Simulation summary

formula; space group; case; theory; volume [Å^3/atom]; lab value
InAlPAs; P3m1; -0.75% biaxial strain in the (0001) plane; PET-MAD-S 1.6+D3(BJ) (machine-learned potential); 24; -
B2 ScRu; -; -; r²SCAN; 16; volume 16.43 Å³/atom (diffraction)
cubic BAs; -; under uniaxial strain of +2.4% in the [111] direction; GFN1-xTB (tight binding); 13; unstrained BAs (F-43m): volume 13.63 Å³/atom (diffraction)
rock-salt ScSe; -; under uniaxial strain of -0.75% in the [110] direction; r²SCAN; 20; unstrained ScSe (Fm-3m): volume 20.09 Å³/atom (diffraction)
CaC2-I; -; 10 GPa; r²SCAN; 14; CaC2 (P-1) at ambient pressure: volume 16.32 Å³/atom (diffraction)
OsP2; Immm; -; r²SCAN; 15; OsP2 (Pnnm): volume 14.45 Å³/atom (120 K, diffraction)
HfZrCN; P3m1; -; RPBE; 13; -
YZnSn; P63/mmc; -; GGA-PBEsol; 22; -